Simulation summary

DFT (PBEsol) run on 3R-copper aluminum dioxide finished: c44 = 38.40 GPa, Poisson's ratio (Hill) = 0.303, v_L (polycrystal) = 7.554 km s⁻¹, shear sound speed (polycrystalline) = 4.014 km s⁻¹, θ_D from elastic constants = 621.4 K
DFT (PBEsol) run on AuGa2 in Fm-3m, no. 225, -1.5% (001) biaxial strain finished: bulk resistivity at room temperature = 9.4 μΩ·cm; vs experiment: unstrained AuGa2 (Fm-3m): resistivity 13 μΩ cm (295 K, quoted from Jan et al.)
DFT (PBEsol) run on B1 zirconium(IV) carbide, sheared by +1.12% between the [110] and [001] axes finished: λ_e-ph = 0.173, electron mean free path λ (300 K) = 22.00 nm
DFT (PBEsol) run on VTa2C3 in P-3m1 finished: formation energy from the elements = -0.59 eV/atom
DFT (PBEsol) run on CrB-type calcium monosilicide (remark: without LO-TO splitting) finished: top zone-centre optical mode = 382 1/cm; vs experiment: CaSi (Cmcm): highest zone-centre phonon 355.9 cm⁻¹ (film, micro-Raman at room temperature)
DFT (PBEsol) run on Ca2PI in R-3m, no. 166 (remark: doubtful) finished: effective mass of electrons = 0.43 m_0
PET-OMAD-S (machine-learned potential) run on LiLa3 in Pm-3m finished: bulk modulus = 23 GPa
DFT (PBEsol) run on indium mononitride (InN), pressure: 5 GPa finished: c44 = 46.36 GPa, Poisson's ratio (Hill) = 0.353, v_L (polycrystal) = 5.629 km s⁻¹, shear sound speed (polycrystalline) = 2.686 km s⁻¹, θ_D from elastic constants = 365.7 K; vs experiment: InN (P63mc): C44 55 GPa (film, grazing-incidence inelastic x-ray scattering); InN (P63mc) at ambient pressure: Debye temperature 660 K (calorimetric, fit over narrow temperature range, heat capacity Debye fit)
PET-OMAD-S (machine-learned potential) run on AgInTe2 in I-42d finished: atomic volume = 33.2 Å^3/atom; vs experiment: volume 33.02 Å³/atom (diffraction)
DFT (PBE) run on Al2NP in P3m1, no. 156 finished: calculated E_g = 0.00 eV
DFT (PBEsol) run on ordered Ta0.5Nb0.5N in P-6m2, no. 187 (remark: without LO-TO splitting) finished: top zone-centre optical mode = 617 1/cm
PET-OMAD-S (machine-learned potential) run on Li3In2 in R-3m (remark: without LO-TO splitting) finished: top zone-centre optical mode = 357 1/cm
DFT (PBEsol) run on Ta3VC4 in Cmmm (remark: without LO-TO splitting) finished: top zone-centre optical mode = 753 1/cm
DFT (LDA) run on carbon (C) in R-3m, no. 166, pressure: 1 GPa finished: atomic volume = 8.7 Å^3/atom; vs experiment: C (Fd-3m) at ambient pressure: volume 5.67 Å³/atom (303 K, diffraction)
DFT (r2SCAN) run on WMoCSi in Pmm2, no. 25 finished: formation energy from the elements = 0.04 eV/atom
DFT (PBEsol) run on RuRh in P-3m1, no. 164 finished: ρλ perpendicular to the c-axis = 4.437 10⁻¹⁶ Ω m², out-of-plane (c-axis) ρλ product = 6.531 10⁻¹⁶ Ω m²
PET-OMAD-S (machine-learned potential) run on Sc2BSi2 in I4/mmm, no. 139 finished: formation energy from the elements = -0.12 eV/atom
DFT (PBEsol) run on ordered Ta0.25Nb0.75 in P4/mmm, no. 123 finished: lowest ω_opt(Γ) (< 0 if imaginary) = 100.3 1/cm, phonon-limited basal-plane resistivity at 300 K = 17.98 μΩ·cm, phonon-limited electrical resistivity ρ_c at 300 K = 16.93 μΩ·cm, λ_e-ph = 1.199, electron mean free path λ (300 K) = 2.759 nm
DFT (PBEsol) run on aluminium arsenide (AlAs), pressure: 8 GPa finished: atomic volume = 20.8 Å^3/atom; vs experiment: AlAs (F-43m) at ambient pressure: volume 22.67 Å³/atom (diffraction)
PET-MAD-S 1.6 (machine-learned potential) run on HfZrTi2N4 in I-4m2 finished: formation energy from the elements = -1.93 eV/atom
DFT (PBE) run on TaNi2 in I4/mmm finished: calculated E_g = 0.00 eV
DFT (PBEsol) run on rhombohedral tetraaluminium tricarbide, +0.5% (0001) biaxial strain finished: out-of-plane strain ε_⊥ for the (0001) orientation = -0.147 %
DFT (PBEsol) run on wurtzite beryllium telluride finished: atomic volume = 22.1 Å^3/atom
optB86b-vdW run on metallic silver (Ag) finished: density of states within about 0.2 eV of the Fermi energy = 0.266 states/eV per atom, ⟨v_F⟩ = 14.14 10⁵ m/s, Drude ħω_p (rms average over x, y and z) = 9.165 eV, direction-averaged ρλ = 8.440 10⁻¹⁶ Ω m²; vs experiment: plasma energy 8.88 eV (Drude fit to reflectance)